DFT results

| Compound | Space group | Method | DOS near EF (about ±0.2 eV) [states/eV per atom] | Maximum site-projected spin moment [μ_B] | max. abs. orbital moment on a single atom [μ_B] | experimental value |
|---|---|---|---|---|---|---|
| UPSe | P4/nmm | PBEsol+SOC | 1.548 | 1.442 | 1.955 | ordered moment = 1.35 μB (for U, 4 K, neutron powder diffraction) |